We ran r²SCAN on Ba2 Fe1 O6 Zr1 in Fm-3m (at 12 GPa) and found that its net spin moment is 0.20 μB/atom. We ran PBEsol on Hf2 Nb1 O8 V1 in I-4 and found that its net spin moment is 0.17 μB/atom. When BaLaRu2O6 in Fm-3m is calculated with PBEsol, the net spin moment is 0.28 μB/atom. We ran revTPSS on B6 Co1 Fe2 Ni3 in Amm2 (-0.75% biaxial strain in the (010) plane) and found that its net spin moment is 0.23 μB/atom. When Fe1 Na4 O3 in Cc (-1% uniaxial strain along [001]) is calculated with r²SCAN, the net spin moment is 0.50 μB/atom. We ran LDA on a nanosheet of Fe1 Mn1 S1 Se1 (remark: doubtful) and found that its net spin moment is 0.30 μB/atom. When CrNiAs in P-62m is calculated with PBEsol, the net spin moment is 0.94 μB/atom. Experiment gives CrNiAs (P-62m) a saturation moment per atom of 0.3713 μB (powder, 4.2 K, SQUID magnetometry). We ran PBE0 on β-CrPO4 in Cmcm (+3% biaxial strain in the (001) plane, other dimensions held) (remark: not the ground state) and found that its net spin moment is 0.50 μB/atom. When RbK2MnF7 in P4/mbm is calculated with PBE+U, the net spin moment is 0.27 μB/atom. We ran WC on MnSO4 in Cmcm (spins ferromagnetic) and found that its net spin moment is 0.83 μB/atom. When F5 Li2 Mn1 in C2/c is calculated with PBEsol+U (remark: not the ground state), the net spin moment is 0.50 μB/atom. We ran r²SCAN on FeGeSi in Cmmm (-3% biaxial strain in the (001) plane) and found that its net spin moment is 0.41 μB/atom. We ran PBEsol on Fe1 Mn1 Pd2 in P4/mmm (on the lattice of MnFeNi2) and found that its net spin moment is 1.28 μB/atom. When Cr2 Pd1 Ru1 in P4/mmm is calculated with PBEsol, the net spin moment is 0.00 μB/atom. We ran PBE+U on Al8 Eu3 Ga1 Ru3 in P4/mmm and found that its net spin moment is 0.47 μB/atom. When Hf2CoNiSi2 in R3m (+1% uniaxial strain along [0001]) is calculated with LDA, the net spin moment is 0.00 μB/atom. When Cd1 Ge4 Ni3 S8 in Pm is calculated with PW91, the net spin moment is 0.08 μB/atom. When FeCo2MnNi4 in P-4m2 is calculated with LDA (VWN), the net spin moment is 1.27 μB/atom. When Cr1 N2 Ta1 in P4/mmm (spins ferromagnetic) is calculated with TPSS, the net spin moment is 0.59 μB/atom. When Pr3AlC in Pm-3m is calculated with r²SCAN (remark: doubtful: the cells may be in different spin or electronic states, so their differences needn't come from the stated change), the net spin moment is 1.25 μB/atom. When Al5 Co1 Cu3 in P2/m (at 4 GPa) is calculated with PBE, the net spin moment is 0.04 μB/atom. We ran HSEsol on VSnSe4 in P2/m and found that its net spin moment is 0.00 μB/atom. When Mn2FeCo in P4/mmm is calculated with PBEsol, the net spin moment is 1.74 μB/atom. When LiNbO3-type MnTiO3 (+1.5% biaxial strain in the (0001) plane) is calculated with PBE, the net spin moment is 0.00 μB/atom.